Calculated properties

Cu1 Ti1 (R-3m) / r2SCAN+rVV10 (remark: doubtful: it includes the strain energy of another functional's geometry) / E<sub>form</sub> 0.16 eV per atom [experimental value: Cu1 Ti1 (P4/nmm): formation enthalpy -19.2 kJ/mol (powder, high-temperature calorimetry)]